DFT results

According to r2SCAN meta-GGA, LaYMg4Si4 (P4/mmm) (NSP calculation) has an E_f of -0.47 eV per atom.
At the DFT (PBE) level, Ce2Co3Al (R-3m) shows a net spin moment of 0.00 Bohr magnetons per atom.
According to r2SCAN meta-GGA, Na3Fe2O2S2 (C2/c) has an average volume per atom of 16.4 Å³ per atom.
According to DFT (PBE), BaBe2P2 (P-3m1) has a theoretical smallest direct band-gap energy E_g,dir of 0.54 eV.
According to PET-OMat corrected by r2SCAN, Ba3Er4O9 (R32) has a magnitude of the mean linear thermal expansion coefficient from 300 to 1200 K of 11.1 ppm/K.
According to r2SCAN meta-GGA, Cs3AgSe2 (Ibam) has a net spin moment of 0.00 Bohr magnetons per atom.
According to r2SCAN meta-GGA, SrAuSn2 (Cmcm) has an E_f of -0.60 eV per atom.
According to HSE06+D3, Cu2ZrCl6 (R-3) has an E_f of -1.39 eV per atom.
According to r2SCAN meta-GGA, Zr2Co2In (P4/mbm) has an E_f of -0.35 eV per atom.
At the r2SCAN meta-GGA level, Mn3Se4 (C2/m) shows a net spin moment of 1.86 Bohr magnetons per atom.
At the DFT (PBE) level, NaZnP (F-43m) shows an average volume per atom of 19.3 Å³ per atom.
According to r2SCAN+U, nickel perrhenate (P-3m1) has an E_f of -1.78 eV per atom.
At the r2SCAN+U level, Sr2NiSbO6 (I4/m) shows a max. atomic moment of 1.15 Bohr magnetons, a magnetisation μ_0M of 0.10 T and an energy by which FM order is favored over the best competing order of 10.2 meV per magnetic atom.
According to r2SCAN meta-GGA, HoCu2Ge2 (I4/mmm) has an E_f of -0.55 eV per atom.
According to r2SCAN+U+rVV10, K3LiNiCl6 (R-3m) has a theoretical bandgap energy of 3.34 eV.
Measurements on TlAgSe (Pnma) find a formation enthalpy of -74.3 kJ/mol (298 K, EMF). At the r2SCAN+rVV10 level, TlAgSe (P4/nmm) shows an E_f of -0.30 eV per atom.